Simulation summary

Crystal, Space group, Case, experimental value, Method, Remark, Result
ordered In0.5Ga0.5Sb, No. 21, -, -, rSCAN, doubtful: it includes the strain energy of another functional's geometry, ΔE_f 0.02 eV per atom
SnS2, -, "sheet, two layers, parallel, S over a deeper S", -, DFT-HSE06, -, electron affinity 4.97 eV
NbWGeSi3, Cm, -, -, DFT-r2SCAN, -, computed E_g 0.00 eV
SnGeTeSe, Cm, 2 + 2 superlattice, -, PET-MAD-S 1.6 (machine-learned potential), -, ΔE_f -0.20 eV per atom
CdMgZn2S4, P-42m, -, -, PET-MAD-S 1.6 (machine-learned potential), -, B_0 67 GPa
ordered Ta0.5Nb0.5Ga3, No. 67, 2:2 superlattice, -, PET-OMat-S (machine-learned potential), -, Voigt–Reuss–Hill shear modulus 77.30 GPa; VRH Young's modulus 192.1 GPa
Ru4Ir2CoNi, No. 59, 2:2 superlattice, -, DFT-PBE, -, electronic density of states near the Fermi level (within about 0.4 eV) 1.317 states/eV per atom
AgPd, P3m1, 4 + 4 superlattice, -, revPBE, doubtful, electronic density of states near the Fermi level (within about 0.4 eV) 0.882 states/eV per atom
ordered Ba0.5Sr0.5HfO3, No. 225, -, -, DFT-PBE, -, conduction-band effective mass 0.48 m_e
PdNiGeSi, No. 25, -, -, DFT (LDA), -, electronic density of states near the Fermi level (within about 0.4 eV) 0.315 states/eV per atom
B2CTe, -, sheet, -, rev-vdW-DF2, doubtful, work function Φ 3.19 eV
ordered Zr0.5Ti0.5Si0.5Ge0.5, No. 6, -, -, r2SCAN+rVV10, -, electronic density of states near the Fermi level (within about 0.4 eV) 0.351 states/eV per atom
MoB2, No. 194, -, -, DFT-PBE, -, electronic density of states near the Fermi level (within about 0.4 eV) 0.265 states/eV per atom
rock-salt HgO, No. 225, -, HgO (Imm2): volume = 16.13 Å³/atom (diffraction), PET-OMat-S (machine-learned potential), -, mean atomic volume 15.0 A^3/atom
ordered Si0.75Sn0.25, No. 156, -, -, rVV10, -, computed E_g 0.00 eV
PdNiTe2Se2, No. 10, 1:1 superlattice, -, PET-OMat-S (machine-learned potential), -, ΔE_f -0.28 eV per atom
MgCl2, -, "sheet, two layers, turned 180°, Cl over Cl", -, PBE+D3(BJ), -, ionization energy 8.23 eV
Mg4S2SeTe, Pm, -, -, PET-MAD-S 1.6 (machine-learned potential), -, ΔE_f -1.45 eV per atom
YTaGe2, No. 26, -, -, DFT-PBE, -, mean atomic volume 19.3 A^3/atom
hcp Pd, No. 194, -, Pd (Fm-3m): volume = 14.71 Å³/atom (diffraction), CHGNet 0.3.0 (machine-learned potential), -, mean atomic volume 15.4 A^3/atom
Hf2CN, No. 123, 1:1 superlattice, -, DFT (LDA), -, computed E_g 0.00 eV
Ru2NiPtGeSi3, No. 6, 1:1 superlattice, -, revPBE, -, electronic density of states near the Fermi level (within about 0.4 eV) 0.294 states/eV per atom
PdPtSi2, No. 31, 2:2 superlattice, -, DFT-PBEsol, -, ΔE_f -0.69 eV per atom
ScVSi2, No. 31, -, -, optB88-vdW, -, mean atomic volume 15.7 A^3/atom
AlGaP2, P-4m2, 1 + 1 superlattice, -, revPBE, -, directional harmonic mean hole mass ⟨1/m_h*⟩⁻¹ 0.276 m_e
ordered Hf0.5Zr0.5TiN, No. 4, 2:2 superlattice, -, PET-MAD-S 1.6 (machine-learned potential), -, B_0 178 GPa
Cu2NiSn, No. 63, -, -, DFT-PBEsol, -, computed E_g 0.00 eV
ordered Ta0.5Nb0.5N, No. 164, -, -, SevenNet-0 (machine-learned potential), -, mean atomic volume 10.8 A^3/atom
HfSe2, -, "two-dimensional (2D) nanosheet, 2L, θ = 180°, Se-over-hollow registry", -, PBE+D3(BJ), -, computed E_g^dir 0.899 eV
VGeSi, No. 22, -, -, SevenNet-l3i5 (machine-learned potential), -, B_0 172 GPa
PbI2, -, "two-dimensional (2D) nanosheet, parallel-stacked bilayer, I on top of Pb", -, revPBE+D3, -, ionization energy 6.27 eV
WSSe, -, "two-dimensional (2D) nanosheet, parallel-stacked bilayer, Se on top of S", -, r2SCAN+rVV10, doubtful, ionization energy 5.99 eV